With PBEsol, we obtain for Hf4Fe4Cu2Rh2AlIn3 (Fmm2) (biaxially strained by -0.5% in the (001) plane) a maximum first-shell Al–neighbour separation r_max of 2.630 angstrom and a perpendicular strain ε⊥ along the (001) normal of 0.625 %.

With PBEsol, we obtain for Ni12In3Sn (P4/mmm) a calculated electronic band gap of 0.00 eV.

Calculations on Hf2Ti2SnS10 (C2/m) (pressure: 2 GPa) with r²SCAN+D3(BJ) yield an a of 21.57 angstrom, a unit-cell parameter b of 3.520 angstrom, a cell length c of 8.297 angstrom, a theoretical density of 4.894 g/cm3, an average nearest-neighbor distance of 2.452 angstrom and a shortest Sn–neighbor distance in the first coordination shell of 2.515 angstrom.

Calculations on Al3SbAs2 (P-3m1) with PET-OMAD-S (machine-learned potential) yield a volume per atom of 19.6 Å^3/atom.

Calculations on copper(II) carbodiimide (P6_3/mmc) with r2SCAN yield a theoretical density of 4.252 g/cm3, an average nearest-neighbor distance of 1.457 angstrom, an a of 3.171 angstrom, a cell length c of 9.290 angstrom and an average distance from the Cu site to its 6 nearest neighbors of 2.131 angstrom.

With rev-vdW-DF2, we obtain for LiSbS2 (Pnma) an enthalpy of formation of -0.81 eV/atom.

Calculations on BiGaTe3 (R3m) with PET-OMAD-S (machine-learned potential) yield an enthalpy of formation of -0.03 eV/atom.

With PBEsol, we obtain for VIn4 (Im-3m) a K0 of 67 GPa.

Calculations on Co3Pt4Cu5 (P3m1) with r2SCAN yield an enthalpy of formation of 0.03 eV/atom.

Calculations on CH3F2NOS (P-1) with r²SCAN+D4 (remark: doubtful) yield a harmonic average of the effective mass of holes over crystal directions of 7.145 m0.

With mTASK, we obtain for RuN3O3I (P63mc) (on the lattice of RuN3O3Br) (remark: doubtful) a harmonic average of the effective mass of holes over crystal directions of 3.312 m0.

With rev-vdW-DF2, we obtain for ZrTi2C3 (Immm) (remark: doubtful: it includes the strain energy of another functional's geometry) an enthalpy of formation of -0.91 eV/atom.

Calculations on Pb2ZnS2Se (Cmc2_1) with PBEsol yield a volume per atom of 27.8 Å^3/atom.

Calculations on Mg3VRh4 (R-3m) with r2SCAN yield an a of 4.336 angstrom, a cell length c of 21.08 angstrom, a theoretical density of 7.773 g/cm3 and an average nearest-neighbor distance of 2.580 angstrom.

With r2SCAN, we obtain for B4P2AsSb (P3m1) an elastic constant C33 of 396.6 GPa, an elastic constant C44 of 108.7 GPa, a Poisson's ratio from the Hill-averaged bulk and shear moduli of 0.140, an empirically estimated Vickers hardness of 20.12 GPa, a vL (polycrystal) of 8.356 km s⁻¹ and a transverse wave speed cT in a polycrystalline solid of 5.406 km s⁻¹.

Calculations on MoAlF6 (Fm-3m) with MACE-MPA-0 (machine-learned potential) yield a K0 of 103 GPa.

With r2SCAN, we obtain for CaMn2Sb2 (P-3m1) (+3% biaxial strain in the (0001) plane, other dimensions held) (remark: not the ground state) a density of states N(E) averaged over approximately EF ± 0.2 eV of 0.512 states/eV per atom, a spin polarization near EF of -10.19 % and a highest spin moment of any atom of 4.118 Bohr magnetons. In experiments on unstrained CaMn2Sb2 (trigonal CaAl2Si2-type, P-3m1), the ordered moment is 2.8 μB (for Mn, neutron diffraction).

With MACE-MPA-0 (machine-learned potential), we obtain for CaTiRhP2 (I-4m2) a lowest q = 0 optical phonon frequency ν_opt (minus sign if imaginary) of 98.52 1/cm.

With PBEsol+D3(BJ), we obtain for InAl2GaP3Sb (Ima2) (remark: doubtful: it includes the strain energy of another functional's geometry) an enthalpy of formation of -0.23 eV/atom.

With optB88-vdW, we obtain for Ag2HgSnSSe3 (Cm) a volume per atom of 28.6 Å^3/atom.

Calculations on Sr3SnF2 (Cmcm) (pressure: 1 GPa) with GW (G0W0 from PBEsol) yield a photon energy at which the absorption coefficient reaches 10 μm⁻¹ of 1.775 eV, a 589 nm reflectivity of 47.79 %, an index of refraction at 589 nm of 3.883, a k at 589 nm of 2.430, an index of refraction at 193 nm of 0.900 and a k at 193 nm of 1.092.

Calculations on La6HfNbBi10 (P-31m) with WC yield a density of states N(E) averaged over approximately EF ± 0.4 eV of 0.515 states/eV per atom.

Calculations on LaSO (Cmce) with evGW0@PBEsol yield a calculated smallest direct gap of 4.028 eV and a median optical excitation energy of 9.751 eV.

With optB88-vdW, we obtain for TiNi4Al5 (P4/mmm) (biaxially strained by +1% in the (001) plane) a calculated electronic band gap of 0.00 eV.